First-principles data

r2SCAN+U gives Ba2MnF6 [I4/mmm] a calculated band-gap energy of 4.14 eV. DFT (PBE) predicts that TiIr [P4/mmm] has a calculated band-gap energy of 0.00 eV. Experimentally, TiIr (phase not stated) has a band gap of 0 eV (a metal, no gap). r2SCAN meta-GGA gives Heusler Ru$_2$ZrSn a calculated band-gap energy of 0.00 eV. r2SCAN meta-GGA predicts that CsTlCd$_2$Cl$_6$ [P2$_1$/m] (no spin) has a calculated band-gap energy of 4.53 eV. HSEsol predicts that chalcostibite CuSbS$_2$ has a calculated band-gap energy of 1.55 eV. Experiment gives it an optical gap of 1.4 eV (taken as an indirect edge, at an unstated temperature, by diffuse reflectance, on a powder). HSE06 hybrid DFT predicts that Cd$_2$OS [Pmn2$_1$] has a calculated band-gap energy of 0.85 eV. r2SCAN meta-GGA predicts that YCuTe$_2$ [Pnma] has a calculated band-gap energy of 0.84 eV. In experiments on YCuTe2 (low-temperature trigonal, P-3m1), the band gap is 0.6 eV (ceramic). HSE06 hybrid DFT predicts that CuCdPS$_4$ [Pna2$_1$] has a calculated band-gap energy of 2.71 eV. r2SCAN meta-GGA gives KTaO$_3$ [Ima2] a calculated band-gap energy of 4.26 eV. Experiment gives KTaO3 (Pm-3m) a band gap of 3.4 eV. HSE06 hybrid DFT predicts that RbGeBr$_3$ [R3m] has a calculated band-gap energy of 1.26 eV. When RbGeBr3 (perovskite) is measured, the band gap is 2.74 eV. HSE06 hybrid DFT predicts that Cd(OH)$_2$ [Cmc2$_1$] has a calculated band-gap energy of 3.18 eV. When Cd(OH)2 (P-3m1) is measured, the band gap is 4.45 eV (nanostructure, 40 nm, optical absorption). r2SCAN+rVV10 gives GeS [R3m] a calculated band-gap energy of 0.45 eV. Experimentally, GeS (Pnma) has a band gap of 1.6 eV. an optimally tuned hybrid with spin-orbit coupling gives Rb$_2$K$_4$O$_3$ [P$\bar{3}$m1] a calculated band-gap energy of 4.00 eV. HSE06 hybrid DFT gives RbBrO$_3$ [R3m] a calculated band-gap energy of 5.40 eV. r2SCAN meta-GGA predicts that K2Be5H12 [P1] (no spin) has a calculated band-gap energy of 5.33 eV. r2SCAN meta-GGA predicts that U$_4$SeS [P$\bar{6}$m2] has a calculated band-gap energy of 0.00 eV.